Simulation summary

crystal & space group & method & result & measured \\
\hline
LaO$_{2}$Rb & R$\bar{3}$m, No. 166 & r²SCAN & maximum phonon frequency ω$_{max}$ at the Gamma point (no NAC) 418 cm^-1; position of the strongest Raman peak between 120 and 400 cm⁻¹ 277 cm^-1; differential Raman cross-section per unit volume of the most intense peak between 120 and 400 cm⁻¹ 246.3 10⁻⁹ per cm and steradian; differential Raman cross-section per unit volume summed over all non-LO lines between 120 and 400 cm⁻¹ 246.3 10⁻⁹ per cm and steradian; area of the dominant Raman band in the 120–400 cm⁻¹ window normalised to the whole-spectrum area 99 % & - \\
SiSeS & I212121 & r²SCAN & atomic volume 24 Å³/atom & - \\
Ca2PbO4 & Pbam & r²SCAN & calculated density 6.04 g/cm³; energy above the lowest-energy combination of other phases -53 meV per atom; cohesive energy 4.98 eV atom⁻¹ & - \\
IKO$_{6}$Sr$_{2}$ & R$\bar{3}$, No. 148 & HSE & computed smallest direct gap 5.23 eV; computed band gap with SOC 4.85 eV & - \\
ZrTi2S6 & C2/m & HSE & computed electronic band gap 0.9 eV & - \\
Cu$_{3}$S$_{8}$ & R$\bar{3}$, No. 148 & r²SCAN, from the Fermi surface & mean plasma energy ħω_p 4.16 eV & - \\
AgO$_{8}$P$_{2}$Tl$_{5}$ & P1, No. 1 & r²SCAN+rVV10 & E$_{form}$ -1.6 eV atom⁻¹ & - \\
GeMnTe$_{2}$ & I4$_{1}$/amd, No. 141 & HSE & computed smallest direct gap 0.79 eV & - \\
Lu$_{2}$PdPt & Fm$\bar{3}$m, No. 225 & linear response in PBEsol & λ 0.32 & - \\
La$_{3}$NPd & Pnma, No. 62 & r²SCAN & magnetic moment per atom 0.0 Bohr magnetons per atom & - \\
Cd3AsCl3 & P-3m1 & r²SCAN+rVV10 & atomic volume 27 Å³/atom & Cd3AsCl3 (Pnma): volume = 26.93 Å³/atom (diffraction) \\
BaPt4Sb12 & Im-3 & PBEsol, quasi-harmonic to first order & orientationally averaged linear TEC α at room temperature (GGA-PBEsol) 8.2 10⁻⁶/K; linear thermal expansivity α averaged from 300 K to 1000 K using the PBEsol functional 8.4 10⁻⁶/K; mode-averaged Grüneisen parameter at room temperature calculated with the PBEsol functional 1.28; α$_{V}$ B$_{T}$ (300 K, PBEsol) 2.06 MPa/K & - \\
tolovkite (IrSbS) & P213 & r²SCAN+rVV10 & magnetic moment per atom 0.0 Bohr magnetons per atom & - \\
Cd$_{2}$Tm$_{2}$Zn$_{15}$ & R$\bar{3}$m, No. 166 & r²SCAN & atomic volume 16 Å³/atom & - \\
AgBr$_{4}$KNa$_{2}$ & I$\bar{4}$m2, No. 119 & r²SCAN+rVV10 & ε(0) 12 & - \\
MoSe & P63/m & r²SCAN+rVV10 & E$_{form}$ -0.5 eV atom⁻¹ & Mo6Se6 (phase not stated): formation enthalpy = -478.4 kJ/mol (298 K, fluorine combustion calorimetry) \\
Au$_{3}$Cs & P6/mmm, No. 191 & r²SCAN, from the optical spectrum & intraband plasma frequency 3.72 eV & - \\
Lu$_{2}$O$_{2}$Sb & I4/mmm, No. 139 & r²SCAN+rVV10 & lowest of the three principal plasma energies 0.36 eV; solar absorption efficiency of a flat surface 45 %; negative of the ratio of the real to the imaginary part of the permittivity at 633 nm 0.28; reflectance R at λ = 633 nm 65 %; light transmittance τ$_{v}$ of a layer of thickness 10 nm under daylight illumination 96 %; reflectivity difference ΔR between polarisations at λ = 633 nm 66 points & - \\
Ge$_{2}$P$_{2}$Se$_{2}$Zn & Pm, No. 6 & HSE & computed electronic band gap 0.4 eV & - \\
Hf5SbTe4 & Amm2 & DFT-LDA & calculated density 11.37 g/cm³; total DOS at the Fermi energy 0.35 per eV per atom & - \\
RbKPdC2 & P3m1 & r²SCAN & magnetic moment per atom 0.0 Bohr magnetons per atom & - \\
olivine magnesium orthogermanate & - & r²SCAN & E$_{form}$ -2.5 eV atom⁻¹ & - \\
lithium zinc vanadate & Cmcm, #63 & r²SCAN, of the electrons alone, at long wavelengths & index of refraction 1.926; Δn 0.248 & - \\
Ca2AuGe & Amm2 & GGA-PBEsol & calculated density 6.06 g/cm³; total DOS at the Fermi energy 0.51 per eV per atom & - \\